Simulation summary

tetragonal ordered Rb0.5Na1.5O (P4/nmm, no. 129) by r2SCAN -> calculated density 3.27 g/cm^3, formation energy ΔE_cp relative to the most competing phases 4 meV per atom, cohesive energy 2.89 eV atom⁻¹
trigonal Fe2SrO6 (P-31m, no. 162) by PBE -> average volume per atom 12.6 Å³ per atom
cubic RhSi2 (Fm-3m, no. 225) by r2SCAN -> elastic shear modulus 21 GPa, modulus of elasticity in tension 61 GPa
clinopyroxene MgGeO3 (C2/c) by r2SCAN -> calculated density 4.43 g/cm^3, formation energy ΔE_cp relative to the most competing phases -8 meV per atom, cohesive energy 5.17 eV atom⁻¹ [measured: MgGeO3 (ilmenite, R-3): density 4.97 g/cm³]
monoclinic EuPS3 (P21/c, no. 14) by r2SCAN -> calculated E_gap 0.91 eV
Li3Zn2PN4 (I-42m) by r2SCAN -> incompressibility 127 GPa
monoclinic VLi2F5 (C2/c, no. 15) by r2SCAN+U -> calculated density 3.18 g/cm^3, formation energy ΔE_cp relative to the most competing phases -2 meV per atom
cubic SnAgLa (F-43m, no. 216) by r2SCAN -> calculated E_gap 0.00 eV
tetragonal FeS (P4/nmm, no. 129) by HSE06 -> average volume per atom 22.3 Å³ per atom [measured: FeS (P-62c): volume 15.10 Å³/atom (diffraction)]
Tl4HgSeS2 (C2/m) by HSE06 -> calculated direct gap E_g^dir 1.25 eV
Cs2PdBrCl4 (P4/mmm) by HSEsol -> magnetic moment per atom 0.06 μ_B/atom
Cs2CaCl4 (I4/mmm) by PBE -> magnetic moment per atom 0.00 μ_B/atom
monoclinic Cr3CsAs3 (P21/m, no. 11) by r2SCAN -> maximum magnetic moment on an individual atom 2.63 μ_B, J_s 0.16 T, absolute value of the spin polarization at E_F 69 %, energy change from FM to the most stable non-FM ordering -141 meV per magnetic atom
Li2PdS2 (C2/m) by r2SCAN+rVV10 -> heat of formation -1.02 eV atom⁻¹
rhombohedral Ni3TeO6 (R-3, no. 148) by r2SCAN -> calculated density 6.43 g/cm^3, formation energy ΔE_cp relative to the most competing phases -33 meV per atom, cohesive energy 4.50 eV atom⁻¹
tetragonal Be2Ni2Mn (P4mm, no. 99) by r2SCAN -> heat of formation -0.35 eV atom⁻¹
cubic NiRbCl3 (Pm-3m, no. 221) by HSE06 -> calculated direct gap E_g^dir 3.52 eV
Y2GaGe2 (Immm) by r2SCAN -> calculated density 6.07 g/cm^3, cohesive energy 4.57 eV atom⁻¹, DOS(E_F) 0.444 per eV per atom
tetragonal TcNbO4 (I41md, no. 109) by r2SCAN -> average volume per atom 11.3 Å³ per atom
triclinic NbIBr3 (P-1, no. 2) by r2SCAN+D4 -> average volume per atom 31.7 Å³ per atom
rhombohedral LiF5 (R3m, no. 160) by PBE -> calculated E_gap 2.68 eV
orthorhombic Pd3Rb2Se4 (Fmmm, no. 69) by r2SCAN+rVV10 -> calculated direct gap E_g^dir 1.08 eV
tetragonal Ta3ZrN2 (P4mm, no. 99), spin polarisation off by r2SCAN -> average volume per atom 13.8 Å³ per atom
PdUO4 (P-1), no spin by r2SCAN -> heat of formation -2.29 eV atom⁻¹